Simulation summary

| compound | space group | theory | atomic volume [Å3/atom] | lab value |
|---|---|---|---|---|
| SrRh6As4 | P-6m2 | DFT (r2SCAN) | 15.8 | volume = 15.66 Å³/atom (diffraction) |
| UO2(SO4) | C2/m | r²SCAN+rVV10 | 14.7 | UO2(SO4) (P21/c): volume = 15.08 Å³/atom (diffraction) |